Simulation summary

PET-OMat-S (machine-learned potential) run on Rb3ClBr2 [No. 164] finished: average volume per atom = 41 Å^3/atom
PET-OMAD-S (machine-learned potential) run on LaY3Au4Ge4 [No. 12] finished: average volume per atom = 21 Å^3/atom
PET-MAD-S 1.6 (machine-learned potential) run on Y2Pt6Si [R-3m] finished: average volume per atom = 18 Å^3/atom
MACE-MPA-0 (machine-learned potential) run on ordered Ba0.5Sr0.5Cl2 [No. 166] finished: average volume per atom = 31 Å^3/atom
MACE-MPA-0 (machine-learned potential) run on Ca3Y3P3Te2S [Cm] finished: average volume per atom = 26 Å^3/atom
SevenNet-l3i5 (machine-learned potential) run on CsKS [No. 62] finished: average volume per atom = 36 Å^3/atom
PBEsol run on RbNa2SbO4 [No. 121] finished: average volume per atom = 17 Å^3/atom
SevenNet-0 (machine-learned potential) run on MgYPd4SnPb [No. 12] finished: average volume per atom = 19 Å^3/atom
r²SCAN run on Ti4Nb4Zn [No. 139] finished: average volume per atom = 17 Å^3/atom
HSE06 run on Tl3PO4 [No. 173] finished: average volume per atom = 22 Å^3/atom
r²SCAN run on Ta2SiGe3 [Amm2] finished: average volume per atom = 16 Å^3/atom
PBEsol run on BaSr5In2Ga2Sn4 [C2] finished: average volume per atom = 32 Å^3/atom
HSE06 run on Sn2SeSO10 [No. 5] finished: average volume per atom = 14 Å^3/atom
PBEsol run on Sn4BiAs2 [No. 12] finished: average volume per atom = 26 Å^3/atom
LDA run on CaBiBS4 [No. 12] finished: average volume per atom = 22 Å^3/atom
r²SCAN run on Ba2SiS4 [P21/m] finished: average volume per atom = 27 Å^3/atom
PBEsol run on InAgAs2 [P-1] finished: average volume per atom = 22 Å^3/atom
SevenNet-0 (machine-learned potential) run on CdTe finished: average volume per atom = 36 Å^3/atom [lab value: volume 34.01 Å³/atom (diffraction)]
r2SCAN+D3(BJ) run on Li2PdBr6 [P-31m] finished: average volume per atom = 25 Å^3/atom
HSE06 run on Cs2HOCl [No. 11] finished: average volume per atom = 29 Å^3/atom
r²SCAN run on Sr2Ta2O7 [No. 12] finished: average volume per atom = 18 Å^3/atom [lab value: Sr2Ta2O7 (Cmc21): volume 13.84 Å³/atom (diffraction)]
PBEsol run on SnSi4C [No. 44] finished: average volume per atom = 18 Å^3/atom
EAM (force field) run on FeCoNi6 [Cmcm] finished: average volume per atom = 11 Å^3/atom
HSE06 run on ZrSnO4 [No. 119] finished: average volume per atom = 14 Å^3/atom
MACE-MPA-0 (machine-learned potential) run on MgTm [Pm-3m] finished: average volume per atom = 26 Å^3/atom [lab value: volume 25.47 Å³/atom (diffraction)]
r²SCAN run on KAu2PSe4 [I222] finished: average volume per atom = 28 Å^3/atom
WC run on InAl2Ga3PAs5 [No. 8] finished: average volume per atom = 24 Å^3/atom
r²SCAN run on Sc5Co4Pd [No. 123] finished: average volume per atom = 15 Å^3/atom
HSE06 run on MgO2 [Pa-3] finished: average volume per atom = 9 Å^3/atom
HSE06 run on AgCuInGaSe2Te2 [No. 5] finished: average volume per atom = 28 Å^3/atom
PBEsol run on Pt4NiAl5 [No. 65] finished: average volume per atom = 14 Å^3/atom
r²SCAN run on CdTaNbO6 [No. 8] finished: average volume per atom = 13 Å^3/atom